PBEsol predicts that Ge2Si5 in R3m has an atomic volume of 20.7 Å^3/atom.
r2SCAN+rVV10 gives tritin tetroxide in P2_1/c (+3% biaxial strain in the (100) plane) an atomic volume of 16.8 Å^3/atom.
GFN1-xTB (tight binding) gives Ge4Si5C3 in P3m1 (-0.8% biaxial strain in the (0001) plane) an atomic volume of 17.1 Å^3/atom.
HSE06 predicts that HgZn2Te3 in Cm (Imm2 order) has an atomic volume of 30.9 Å^3/atom.
In the lab, C6H2F4 (P21/c) at ambient pressure shows a volume of 11.81 Å³/atom (173 K, diffraction). r2SCAN+rVV10 predicts that tetrafluorobenzene in P2_1/c (at 4 GPa) has an atomic volume of 9.0 Å^3/atom.
PBEsol predicts that Hg2CuTi-type Mn2CoGe (+3.6% uniaxial strain along [110]) (remark: doubtful) has an atomic volume of 11.4 Å^3/atom.
In experiments on unstrained Nb3B4 (Immm), the volume is 10.97 Å³/atom (diffraction). r²SCAN gives Nb3B4 in Immm (+1.2% uniaxial strain along [100]) an atomic volume of 10.5 Å^3/atom.
PBEsol predicts that NiBiNO in P4/nmm (at 12 GPa) has an atomic volume of 12.0 Å^3/atom.
r²SCAN gives BaScRhO6 in P-31c (-3% biaxial strain in the (0001) plane) an atomic volume of 15.1 Å^3/atom.
HSE06 gives Y3RhAgPdGa3 in P-6 (+1.5% uniaxial strain along [11-20]) an atomic volume of 20.0 Å^3/atom.
r2SCAN+rVV10 gives WSn3Se8 in P2/m an atomic volume of 25.4 Å^3/atom.
HSE06 gives Hf2Ge in I4/mcm (+3% uniaxial strain along [110]) an atomic volume of 19.7 Å^3/atom.
r²SCAN predicts that Zr5Sb4 in P6_3/mcm (-1% biaxial strain in the (11-20) plane) has an atomic volume of 22.0 Å^3/atom.
HSE06 gives Hg3Al2Se6 in R3 an atomic volume of 28.0 Å^3/atom.
r²SCAN gives MnRh2TeO8 in P2/m an atomic volume of 10.5 Å^3/atom.
optB88-vdW predicts that V6RhPd in Pm-3 has an atomic volume of 13.6 Å^3/atom.